Simulation summary

Experimentally, Si0.5Ge0.5 (alloy, amorphous) has an optical gap of 1.43 eV (film, hydrogenated a-Si,Ge:H, about 50 at.% Ge, magnetron sputtered, Tauc plot). We ran PW91 on trigonal GeSi (space group No. 164) (remark: doubtful: the gap is so narrow that the bands may be crossed or inverted) and found that its calculated band gap Eg is 0.11 eV.
Experiment gives unstrained CaF2 (Fm-3m) a band gap of 12.0 eV. We ran DFT (PBE) on cubic CaF₂ (space group No. 225) (-1.5% (001) biaxial strain, out-of-plane dimension fixed) and found that its calculated band gap Eg is 7.34 eV.
When tetragonal Ta₃W (space group No. 123) is calculated with PW91, the calculated band gap Eg is 0.00 eV.
Measurements on Li3Sb (P63/mmc) find a band gap of 1.0 eV (hexagonal, n-type photocathode). We ran HSE06@PBE on hexagonal Li₃Sb and found that its calculated band gap Eg is 0.99 eV.
When matlockite-type BaFI (space group No. 129) is calculated with hybrid DFT (HSE06), the calculated band gap Eg is 4.91 eV.
Experiment gives unstrained Al3Hf (I4/mmm) a band gap of 0 eV (metallic, no gap). When cubic Al₃Hf (space group No. 221) (in the unit cell of HfIr₃) is calculated with DFT (PBE), the calculated band gap Eg is 0.00 eV.
In experiments on ZnSe0.5Te0.5 (alloy, F-43m), the band gap is 2.12 eV. When Zn2SeTe (space group P-4m2) is calculated with GW (G0W0@PBE), the calculated band gap Eg is 1.81 eV.
When rhombohedral perovskite KNbO₃ is calculated with HSE06@PBE, the calculated band gap Eg is 4.00 eV.
When cubic perovskite CaCsF₃ is calculated with GW (G0W0@PBE), the calculated band gap Eg is 10.54 eV.
When CsH (Fm-3m) is measured, the band gap is 4.4 eV (at zero pressure). When rocksalt CsH is calculated with WC, the calculated band gap Eg is 2.13 eV.
When VPdSi (space group P4/nmm) is calculated with PW91, the calculated band gap Eg is 0.00 eV.
When rhombohedral As₂GeMg (space group No. 166) is calculated with DFT (PBEsol), the calculated band gap Eg is 0.00 eV.
Experiment gives HRb (Fm-3m) a band gap of 4.91 eV (powder, optical transmission). When rocksalt HRb (space group No. 225) is calculated with HSE06@PBE, the calculated band gap Eg is 3.82 eV.
When tetragonal GaInLi₂Te₄ (space group No. 82) is calculated with DFT-LDA, the calculated band gap Eg is 1.65 eV.
When CdS (wurtzite, zincblende) is measured, the band gap is 2.42 eV (300 K, direct). When rocksalt CdS (space group No. 225) is calculated with hybrid DFT (HSE06), the calculated band gap Eg is 0.84 eV.
We ran WC on trigonal SiTaW (space group No. 156) (in the unit cell of TaNbSi) and found that its calculated band gap Eg is 0.00 eV.
Experiment gives CaO (Fm-3m) a band gap of 6.9 eV (rocksalt). When rock-salt CaO (space group Fm-3m) is calculated with GW (G0W0@PBE), the calculated band gap Eg is 5.90 eV.
As measured, OSr (Fm-3m) has a band gap of 5.8 eV. We ran DFT-LDA on rocksalt OSr (space group No. 225) and found that its calculated band gap Eg is 3.18 eV.
As measured, RuSi (P213) has a band gap of 0.26 eV (electrical transport). When B20 RuSi is calculated with DFT (PBEsol), the calculated band gap Eg is 0.22 eV.
In experiments on InP (F-43m), the band gap is 1.34 eV (zincblende, 300 K, direct). When cubic InP (space group No. 216) is calculated with GW (G0W0@LDA), the calculated band gap Eg is 1.26 eV.
When hexagonal GeTi (space group No. 194) is calculated with DFT (PBE), the calculated band gap Eg is 0.00 eV.
We ran DFT (PBEsol) on SnGe (space group F-43m) (+3% biaxial strain in the (001) plane, other dimensions held) and found that its calculated band gap Eg is 0.00 eV.
When cristobalite-type BO₄P (space group No. 82) (at 4 GPa) is calculated with HSE06@PBE, the calculated band gap Eg is 9.66 eV.
When tetragonal Cd₂SSe (space group No. 115) is calculated with HSE06@PBE, the calculated band gap Eg is 1.63 eV.
Measurements on unstrained LiPZn (F-43m) find a band gap of 2.04 eV (direct). We ran rev-vdW-DF2 on half-Heusler LiPZn (-1% axial strain in the [001] direction) and found that its calculated band gap Eg is 1.20 eV.
Experimentally, unstrained ILi (NaCl structure, Fm-3m) has a band gap of 6.1 eV. When rocksalt ILi (biaxial ε∥ = +0.75%, (001) plane) is calculated with DFT-LDA, the calculated band gap Eg is 4.25 eV.
In experiments on Rb2Te (phase not stated), the band gap is 3.3 eV. When antifluorite Rb₂Te is calculated with DFT (PBEsol), the calculated band gap Eg is 1.90 eV.
As measured, AlP (F-43m) has a band gap of 2.45 eV (300 K, indirect). We ran WC on zinc-blende AlP (space group F-43m) and found that its calculated band gap Eg is 1.43 eV.
In experiments on unstrained Cl2Sr (Fm-3m), the band gap is 7.5 eV. We ran LDA (VWN) on cubic Cl₂Sr (-4.5% axial strain in the [111] direction) and found that its calculated band gap Eg is 5.05 eV.
In the lab, AgInO2 (α, delafossite, R-3m) at ambient pressure shows a band gap of 1.92 eV. We ran WC on delafossite AgInO₂ (space group No. 166) (at 20 GPa) and found that its calculated band gap Eg is 0.39 eV.
When unstrained C (graphite, P63/mmc) is measured, the band gap is 0.0 eV (0 K). We ran rev-vdW-DF2 on graphite (C) (space group P63/mmc) (+3% shear strain between [1-100] and [11-20]) and found that its calculated band gap Eg is 0.00 eV.
As measured, GaP (F-43m) has a band gap of 2.24 eV (p-type). We ran GW (G0W0@PBEsol) on zincblende GaP (at 1.5 GPa) and found that its calculated band gap Eg is 2.02 eV.